Simulation summary

* MoAl2B2 (space group Imm2): DFT (PBEsol) enthalpy of formation 0.02 eV per atom
* PF4Br (space group P4/nmm): DFT (LDA) enthalpy of formation -2.00 eV per atom
* MnZnTe2 (space group R-3m): DFT (PBEsol) enthalpy of formation -0.07 eV per atom
* CuCo4AlSe8 (space group F-43m): DFT (PBEsol) enthalpy of formation -0.40 eV per atom
* CoCu (space group P63/mmc): DFT (PBEsol) enthalpy of formation 0.15 eV per atom
* Ag3Cl2Br (space group I4/mmm): PET-OMAD-S (machine-learned potential) enthalpy of formation -0.40 eV per atom
* GdPtHgZn (space group F-43m): DFT (PBE) enthalpy of formation -0.53 eV per atom
* RuW2NbO8 (space group Cmmm): DFT (r2SCAN) (remark: doubtful: it includes the strain energy of another functional's geometry) enthalpy of formation -2.14 eV per atom
* Ag2HgSiTe4 (space group I-42m): PBE+D3 enthalpy of formation -0.06 eV per atom
* β-Si3N4, input structure in space group P63/m: PET-MAD-S 1.6 (machine-learned potential) enthalpy of formation -1.30 eV per atom; vs measured: formation enthalpy = -828 kJ/mol (powder, 298.15 K, fluorine combustion calorimetry)
* AlB5N4P2 (space group Amm2): DFT (LDA) (remark: doubtful: it includes the strain energy of another functional's geometry) enthalpy of formation -0.34 eV per atom
* MoNb7N8 (space group P2/m): DFT (PBEsol) enthalpy of formation -1.08 eV per atom
* RbNaSe (space group Cmcm): DFT (PBE) enthalpy of formation -0.92 eV per atom
* KEuHfNbO6 (space group P42/mmc): DFT (PBEsol) enthalpy of formation -2.98 eV per atom
* Zn2GaSc3O8 (space group Cm): DFT (LDA) enthalpy of formation -2.91 eV per atom
* ordered K0.75Na0.75Li1.5As (space group Cm): PET-OMat-S (machine-learned potential) enthalpy of formation -0.46 eV per atom